## Ba3Ge2B6O16 (space group P-1, no. 2)
r²SCAN results
average volume per atom: 11.9 Å3/atom
observed: volume = 11.74 Å³/atom (293 K, diffraction)

## AgCd2AlTe4 (space group I-4)
r²SCAN results
average volume per atom: 32.9 Å3/atom

## CaLaPt8B2 (space group P6/mmm)
r²SCAN results
average volume per atom: 16.4 Å3/atom

## sinhalite (MgAlBO4)
r2SCAN+rVV10 results
average volume per atom: 8.6 Å3/atom
observed: volume = 8.66 Å³/atom (diffraction)

## Zn2TeO5 (space group P21, no. 4)
r²SCAN results
average volume per atom: 11.5 Å3/atom

## La2MnO2Se2 (space group Cmc21)
r²SCAN results
average volume per atom: 20.8 Å3/atom

## Zn2InSbO6 (space group R3, no. 146)
HSE results
average volume per atom: 11.3 Å3/atom

## BaLa4Ti4O15 (space group P3c1, no. 158)
HSE results
average volume per atom: 12.6 Å3/atom

## Cu2CdSiSe4 (space group I-42m, no. 121)
r²SCAN results
average volume per atom: 22.4 Å3/atom

## Mo5Ge3 (space group I4/mcm, no. 140)
GGA-PBEsol results
average volume per atom: 14.8 Å3/atom

## Ba3SrMo4O16 (space group P-4, no. 81)
r2SCAN+U results
average volume per atom: 16.2 Å3/atom

## monazite-type SrSeO4
HSE06+D3 results
average volume per atom: 14.2 Å3/atom
observed: volume = 14.52 Å³/atom (diffraction)

## Pr4Pt3Te (space group P63/mmc, no. 194)
r2SCAN+rVV10 results
average volume per atom: 28.0 Å3/atom

## Cu2ZnSiSe2S2 (space group C2)
r²SCAN results
average volume per atom: 19.4 Å3/atom

## CdZn4S5 (space group I-4, no. 82)
r²SCAN results
average volume per atom: 20.6 Å3/atom

## NaSn3SbTe5 (space group R3m)
HSE results
average volume per atom: 32.3 Å3/atom